Calculated properties

B6P in R-3m by LDA -> average high-frequency dielectric constant 7.532, zero-frequency electronic refractive index (directional average) 2.744, double refraction (ne − no) 0.006 [observed: refractive index = 2.8 (at 589 nm, in the basal plane, 300 K)]
Ba2ZrSnO6 in Fm-3m by GW (G0W0 from PBE) -> calculated direct gap Eg,dir 5.990 eV [observed: BaZr0.5Sn0.5O3 (alloy, Pm-3m): band gap = 4.2 eV (UV-vis diffuse reflectance at room temperature)]
CuCo₆ in R-3m, (0001) plane strained biaxially by -2% by CHGNet 0.3.0 (machine-learned potential) -> V/N 10.7 Å3/atom
AlSnAsSe in P4/mmm by PBE -> bulk elastic modulus 62 GPa
ordered Mg₀.₂₅Cd₀.₇₅S₀.₅Se₀.₅ in P3m1 by r2SCAN -> average electron effective mass 0.15 m_e
TiHfCSi in R3m by r2SCAN -> length of lattice vector a 3.183 Å, length of lattice vector c 19.58 Å, density ρ 7.729 g cm⁻³, average nearest-neighbor distance ⟨dNN⟩ 2.316 Å, smallest first-neighbour distance of titanium 2.163 Å, longest Ti–X distance (X = first-shell neighbor) 2.163 Å
TaC in P-62m, with the lattice vectors of TaN by PBE -> D(E) averaged from about 0.2 eV below to about 0.2 eV above EF 0.667 states/eV per atom, Drude ħω_p (rms average over x, y and z) 3.269 eV, free-carrier plasma energy in the ab plane 3.270 eV, c-axis Drude plasma frequency 3.266 eV, direction-averaged ρλ 10.71 10⁻¹⁶ Ω m², ab-plane ρ × λ 11.46 10⁻¹⁶ Ω m² [observed: unstrained TaC (Fm-3m): plasma energy = 7.9 eV (fit to optical phase data)]
HfZrSSe3 in P3m1, +0.75% biaxial strain in the (0001) plane by PBE+D3(BJ) -> calculated direct gap Eg,dir 0.948 eV
cassiterite (SnO₂), (110) plane strained biaxially by +2% by AM05 -> lowest ω_opt(Γ) (< 0 if imaginary) 126.3 cm⁻¹
Ta2GeTe in Imm2 by PBEsol -> length of lattice vector a 3.526 Å, b lattice parameter 3.613 Å, length of lattice vector c 11.91 Å, density ρ 12.30 g cm⁻³, average nearest-neighbor distance ⟨dNN⟩ 2.657 Å, smallest first-neighbour distance of germanium 2.604 Å
Hg₆Se₅Te in P3m1 by Stillinger-Weber (force field) -> elastic stiffness constant C44 16.10 GPa, isotropic Poisson ratio (VRH) 0.342, longitudinal acoustic velocity (polycrystalline average) 2.958 km s⁻¹, shear sound speed (polycrystalline) 1.450 km s⁻¹, θD from the mean sound velocity 157.8 K
rhombohedral TiBaO₃ by RPBE -> static relative permittivity 27.0 [observed: static permittivity = 500 (trigonal perovskite, 173 to 203 K, approximate, below 100 MHz)]
AlBN₂ in P3m1, (0001) plane strained biaxially by -1% by PBEsol -> lowest ω_opt(Γ) (< 0 if imaginary) 300.8 cm⁻¹, average high-frequency dielectric constant 4.940
W₂TaZrN₄ in R-3m by PET-OMAD-S (machine-learned potential) -> V/N 10.5 Å3/atom
Ti₂SrB₂O₇ in R32, [11-20] axis strained by +3%, remaining dimensions unchanged by LDA+U -> highest spin magnetic moment among all atomic sites 0.953 μB
Al2NAs in P3m1, on the lattice of Al2NP by PBEsol -> N(EF) 0.111 states/eV per atom
Al₅Ag₂IrRu in Pmm2 by PET-OMat-S (machine-learned potential) (remark: without LO-TO splitting) -> ω_max(Γ) 382 cm⁻¹
Cd2SO in P4/mmm by vdW-DF-C09 -> V/N 16.6 Å3/atom
LiCd₂Ge in F-43m, under 1.5 GPa by r2SCAN -> D(E) averaged from about 0.2 eV below to about 0.2 eV above EF 0.348 states/eV per atom, average band velocity magnitude at EF 9.994 10⁵ m/s
V₃B₄ in Immm by optB88-vdW -> D(E) averaged from about 0.2 eV below to about 0.2 eV above EF 0.429 states/eV per atom
NbFeS₄ in P-6m2, ferromagnetic configuration by LDA (VWN) -> calculated energy gap 0.00 eV
ordered Ta₀.₅Nb₀.₅WS₄ in Pmm2 by PBE+D3(BJ) -> D(E) averaged from about 0.4 eV below to about 0.4 eV above EF 0.415 states/eV per atom
Pb₃Y in Pm-3m by r2SCAN+SOC -> isotropic Poisson ratio (VRH) 0.396, longitudinal acoustic velocity (polycrystalline average) 2.624 km s⁻¹, shear sound speed (polycrystalline) 1.091 km s⁻¹, θD from the mean sound velocity 120.0 K
TiPtN₂ in R-3m by SevenNet-l3i5 (machine-learned potential) (remark: doubtful: it relaxed to a cell whose proportions differ from the given one's by over 8%) -> V/N 10.6 Å3/atom